When the (010) surface of AuSe (space group C2/m) (7.5 Å film) is calculated with DFT (LDA), the mean nearest-neighbor separation is 2.495 angstrom, the geometric slab thickness excluding atomic radii is 5.404 angstrom and the shortest interatomic distance is 2.458 angstrom. When neutral Sb_i in GaInAsSb (space group No. 160) (52-atom cell, from the pure elements) is calculated with DFT (PBE) (remark: doubtful: it includes the strain energy of another functional's geometry), the E_form is 3.21 eV. We ran HSEsol on a two-dimensional (2D) nanosheet of Bi4Sb4Se3STe8 (remark: doubtful) and found that its valence band maximum below the vacuum level is 5.28 eV. In the lab, SiO2 (phase not stated) shows an electron affinity of 0.9 eV. When a (0001) slab of low quartz (SiO2) (5.5 Å film) is calculated with DFT (r2SCAN), the electron affinity (EA) is 4.47 eV. We ran DFT (r2SCAN) on a (001) slab of NbTaMgO6 (space group No. 113) (9.2 Å film) and found that its valence band maximum below the vacuum level is 7.90 eV. We ran PBE+D3(BJ) on I_Se (site 1 of 3) in ZrHf2Se6 (space group No. 164) (1 in 24) and found that its ΔE_sub is 0.19 eV. When a (11-20) slab of Pb2RbAsBr2 (space group No. 187) (6.4 Å film) is calculated with DFT (PBEsol), the surface energy per unit area is 0.32 J m⁻². In experiments on MgGeO3 (Pbca), the optical gap is 5.68 eV (polycrystal, 295 K, diffuse reflectance). We ran DFT (r2SCAN) on ilmenite-type MgGeO3 and found that its calculated smallest direct gap is 4.995 eV. We ran rev-vdW-DF2 on a sheet of BN (space group P-6m2) (4 layers) and found that its mh* (harmonic average over directions) is 0.927 m₀. When neutral O_i in ordered Cd0.5Mg0.5S (space group No. 156) (36-atom cell) is calculated with HSE06@PBE, the calculated largest energy gap near the Fermi level is 2.920 eV and the calculated HOMO-LUMO gap is 2.920 eV. We ran DFT (PBEsol) on CoRh (space group No. 166) and found that its volume per atom is 12.2 Å3/atom. We ran DFT (r2SCAN) on the (10-10) surface of wurtzite CuCl (space group P63mc) (6.6 Å film) (remark: doubtful: the cells may differ in a second way, such as a distortion that only some of them made, so their differences needn't come from the stated change) and found that its mean nearest-neighbor separation is 2.246 angstrom, its geometric slab thickness excluding atomic radii is 3.811 angstrom and its shortest interatomic distance is 2.200 angstrom. We ran DFT (PBEsol) on a (101) slab of φ-In2Ag (space group No. 140) (13.4 Å film) (remark: doubtful: it includes the strain energy of another functional's geometry) and found that its surface energy per unit area is 0.63 J m⁻². When a (11-20) film of ZnSiPAs (about 8 Å thick (on the ordered crystal's own axes), with Bi for the outermost As) is calculated with DFT (PBE), the valence band maximum below the vacuum level is 4.13 eV. When a (11-20) slab of Sn2CuPt (space group No. 164) (4.1 Å film) is calculated with MACE-MPA-0 (machine-learned potential), the surface energy per unit area is 0.77 J m⁻². We ran AM05 on a (11-20) slab of Zn2ScTe3H (space group No. 187) (9.7 Å film) and found that its electron affinity (EA) is 4.08 eV. In the lab, bulk CdS (greenockite, P63mc) shows a band gap of 2.4 eV. When a (11-20) slab of hexagonal CdS (4.1 Å film) is calculated with HSE06@PBE, the calculated VBM–CBM gap is 3.29 eV. When TaZrC2 (space group No. 123) is calculated with DFT (PBE) (remark: doubtful), the density of states within about 0.4 eV of the Fermi energy is 0.289 states/eV per atom and the mixing energy relative to TaC and ZrC in the Fm-3m structure is -5.642 meV per atom. When Zr2HfCN2 (space group No. 44) is calculated with SevenNet-l3i5 (machine-learned potential), the volume per atom is 12.4 Å3/atom. When AlZr2C MAX phase is calculated with DFT (r2SCAN), the formation energy is -0.78 eV atom⁻¹. We ran PET-OMat-S (machine-learned potential) on a (100) slab of ThCr2Si2-type Ir2YSi2 (12.0 Å film) and found that its surface energy per unit area is 1.98 J m⁻². We ran PW91 on Cu_Ni in NiO (space group No. 166) (1 in 14) (remark: doubtful: it includes the strain energy of another functional's geometry) and found that its ΔE_sub is 0.69 eV. When a neutral Ag interstitial in LiAg3 (space group P63/mmc) (under +3% of biaxial strain in the (0001) plane, 24-atom cell) is calculated with DFT (PBEsol) (remark: doubtful), the density of states within about 0.4 eV of the Fermi energy is 0.245 states/eV per atom. We ran DFT (PBEsol) on the (10-10) surface of wurtzite ZnO (space group P63mc) (5.6 Å film) and found that its surface energy per unit area is 0.92 J m⁻².